Formula & Symmetry & Case & Functional & Remark & Result & experimental value \\
\hline
Cs$_6$Fe$_9$O$_{16}$ & R32, No. 155 & - & r2SCAN+U & - & calculated band gap 3.2 eV & - \\
Mo3Ge2 & I-42m & no spin & r2SCAN & - & energy of formation -0.1 eV per atom & - \\
Ba$_2$ReO$_3$N & Cmcm, No. 63 & - & r2SCAN & - & energy of formation -2.2 eV per atom & - \\
ZrO$_2$ (zirconium dioxide) & P4/n, No. 85 & - & r2SCAN & - & bulk modulus 209 GPa & ZrO2 (P21/c): bulk modulus 159 GPa (powder, 298 K, synchrotron X-ray diffraction under hydrostatic pressure) \\
LiBSe$_2$O$_8$ & P$\bar{4}$, No. 81 & (100) face & r2SCAN & may be polar & surface energy 0.6 J/m² & - \\
KBaFe$_3$CoAs$_4$ & Ccc2, No. 37 & - & r2SCAN & - & largest atomic moment 2.86 μB; magnetisation 0.00 T; size of the spin polarisation at Fermi level 0.00 % & - \\
ZrSi$_2$S$_6$ & P2/m, No. 10 & - & r2SCAN+D4 & - & energy of formation -1.1 eV per atom & - \\
HfMn$_2$B$_4$ & Immm, No. 71 & (112) face & r2SCAN & - & work function 4.4 eV & - \\
Ni$_2$VGa & Fm$\bar{3}$m, No. 225 & - & r2SCAN & - & density 8.36 g/cm³; energy above competing phases 15 meV/atom; cohesive energy 4.51 eV/atom; states at Fermi level 0.71 per eV per atom & - \\
ZrSeF$_2$ & P$\bar{1}$, No. 2 & - & r2SCAN+rVV10 & - & energy of formation -3.1 eV per atom & - \\
TiOs3O8 & Immm & - & r2SCAN & - & density 9.67 g/cm³; cohesive energy 5.89 eV/atom; states at Fermi level 0.441 per eV per atom & - \\
LiNiN & P$\bar{6}$m2, No. 187 & - & PBEsol & - & net moment 0.0 μB per atom & - \\
Sr2Ca2Ru5Os3As8 & P2 & - & r2SCAN & - & density 8.40 g/cm³; energy above competing phases 100 meV/atom; cohesive energy 4.94 eV/atom; states at Fermi level 0.34 per eV per atom & - \\
Ge3As6S & C2/m & - & r2SCAN+rVV10 & - & calculated band gap 0.7 eV & - \\
MgFeAs & P4/nmm, No. 129 & - & r2SCAN & - & shear modulus 55 GPa; Young's modulus 138 GPa & - \\
CaYNiF$_7$ & Pmn2$_1$, No. 31 & - & r2SCAN+U & - & energy of formation -3.7 eV per atom & - \\
Mg$_3$MoN$_4$ & P$\bar{6}$m2, No. 187 & - & r2SCAN & - & net moment 0.0 μB per atom & - \\
CoB$_2$O$_4$ (cobalt metaborate) & C2/c, No. 15 & - & r2SCAN+U & - & energy of formation -2.3 eV per atom & - \\
Cs$_2$AuSn & I$\bar{4}$c2, No. 120 & - & r2SCAN & - & density 5.64 g/cm³; energy above competing phases 42 meV/atom; cohesive energy 2.35 eV/atom & - \\
W$_4$Al & I4/m, No. 87 & (110) face & r2SCAN & - & surface energy 3.2 J/m² & - \\
Sc$_9$B & C2/m, No. 12 & - & r2SCAN & - & energy of formation -0.1 eV per atom & - \\
Mg$_2$InRuO$_6$ & R3, No. 146 & - & HSE06 & - & calculated least direct gap 2.75 eV & - \\
Mg4Ni2GeO8 & I4/mmm & - & r2SCAN & - & largest atomic moment 1.57 μB; magnetisation 0.00 T; lead of parallel spins over the best other order -179 meV per magnetic atom & - \\
Co$_3$Al$_2$B$_2$ & Cmmm, No. 65 & - & r2SCAN & - & energy of formation -0.3 eV per atom & - \\
TlCuMoSe2S2 & C2 & - & r2SCAN & - & energy of formation -0.5 eV per atom & - \\
Ba$_3$Fe$_4$Zn$_2$As$_4$P$_2$ & I$\bar{4}$m2, No. 119 & - & PBEsol+DMFT at 600 K with a fixed double counting, paramagnetic & - & paramagnet's gap by DMFT 0.0 eV; largest instantaneous local moment along one axis by DMFT 2.73 μB; paramagnet's largest lasting local moment along one axis by DMFT 2.50 μB & - \\
LiAlGe2As4 & I-4 & - & r2SCAN+rVV10 & - & bulk modulus 61 GPa & - \\
Ta$_4$Mn & R$\bar{3}$m, No. 166 & double counting: fixed, bands: pbesol, kelvin: 600 & PBEsol+DMFT at 600 K with a fixed double counting, paramagnetic & - & paramagnet's gap by DMFT 0.0 eV; mass enhancement by DMFT 1.06; electronic heat capacity coefficient γ by DMFT, per formula unit 12.6 mJ/(mol K²); lasting local moment by DMFT 0.18 μB; instantaneous local moment by DMFT 1.94 μB & - \\
Y2O3 & Pnma & no spin & r2SCAN+U & - & volume 14 Å³ per atom & Y2O3 (Ia-3): volume 14.87 Å³/atom (diffraction) \\
LaV$_2$Cu$_2$ & Pmmm, No. 47 & - & r2SCAN & - & largest atomic moment 1.72 μB; magnetisation 0.00 T; size of the spin polarisation at Fermi level 0.00 % & - \\
KLaVWO$_6$ & R$\bar{3}$, No. 148 & - & HSE06 & - & calculated least direct gap 1.14 eV; density 6.77 g/cm³; energy above competing phases 66 meV/atom & - \\
Na$_2$FeO$_3$ & Cc, No. 9 & - & r2SCAN+U & - & calculated band gap 1.3 eV & - \\